Simulation summary

compound & space group & system & theory & remark & result & expt. \\
\hline
KH & Fm-3m & - & PET-OMat-S+D3(BJ) (machine-learned potential) & - & V/N 21.8 Å3/atom & volume 23.15 Å³/atom (diffraction) \\
orthorhombic CSi & Iba2 & - & GFN1-xTB (tight binding) & - & V/N 10.8 Å3/atom & CSi (R3m): volume 10.36 Å³/atom (diffraction) \\
InGa4AlP6 & R3 & -1% biaxial strain in the (0001) plane & HSE06@PBE & - & calculated VBM–CBM gap 2.09 eV & - \\
monoclinic AlO4Ta & C2/m & -0.75% uniaxial strain along [010] & GGA-PBEsol & - & V/N 11.8 Å3/atom & unstrained AlO4Ta (C2/m): volume 11.73 Å³/atom (diffraction) \\
tetragonal AlC2ScZn & P-4m2 & at 4 GPa & GGA-PBEsol & - & V/N 12.8 Å3/atom & - \\
ZrTaSe2Te2 & P-6m2 & - & rev-vdW-DF2 & - & E_f -0.72 eV/atom & - \\
trigonal S3SeSnV & P3m1 & - & PBE+D3(BJ) & - & lattice parameter a 3.502 Å; unit-cell edge length c 11.68 Å; D_calc 4.617 g cm⁻³; average distance from each atom to its closest neighbor 2.488 Å; distance from selenium to the closest atom in its first coordination shell 2.548 Å; largest Se–ligand distance in the first coordination shell 2.548 Å & - \\
monoclinic ordered W0.5Mo0.5S0.5Se1.5 & Cm & - & GFN1-xTB (tight binding) & doubtful & electron band mass 0.83 m0 & - \\
WMoS2Se2 & P-6m2 & -3% biaxial strain in the (0001) plane & MACE-MPA-0+D3(BJ) (machine-learned potential) & - & V/N 18.4 Å3/atom & - \\
zircon-type LuO4V & - & +3% uniaxial strain along [001] & PET-OMat-S (machine-learned potential) & - & frequency of the lowest Γ-point optical mode (negative values denote imaginary frequencies) 87.47 cm⁻¹ & - \\
monoclinic HfMo3N4 & P2/m & - & BLYP & - & D(E) averaged from about 0.2 eV below to about 0.2 eV above EF 0.489 states/eV per atom & - \\
tetragonal O2V & I4/mmm & - & GGA-PBEsol & - & lattice parameter a 9.802 Å; unit-cell edge length c 5.777 Å; D_calc 1.985 g cm⁻³; average distance from each atom to its closest neighbor 1.761 Å; distance from vanadium to the closest atom in its first coordination shell 1.760 Å; largest V–ligand distance in the first coordination shell 1.764 Å & O2V (monoclinic, P21/c): density 4.65 g/cm³ (X-ray density) \\
monoclinic Ag3Cu2PdSn2 & Pm & -0.5% biaxial strain in the (100) plane & GGA-PBEsol & - & V/N 16.3 Å3/atom & - \\
cubic Na2O & Pn-3m & - & LDA & - & D_calc 1.735 g cm⁻³; average distance from each atom to its closest neighbor 2.128 Å; lattice parameter a 4.913 Å; avg. NN distance at the Na site (2 neighbors) 2.128 Å & Na2O (Fm-3m): density 2.36 g/cm³ \\
tetragonal EuO6SrTi2 & I-42m & -1% biaxial strain in the (100) plane & GGA-PBEsol & - & unit-cell edge length c 7.763 Å; D_calc 6.212 g cm⁻³; average distance from each atom to its closest neighbor 2.061 Å; distance from europium to the closest atom in its first coordination shell 2.495 Å; largest Eu–ligand distance in the first coordination shell 2.989 Å; strain perpendicular to the (100) plane 0.767 % & - \\
cubic Mn2Se4Zn & Fd-3m & +1.2% biaxial strain in the (001) plane & MACE-MPA-0 (machine-learned potential) & - & V/N 22.0 Å3/atom & - \\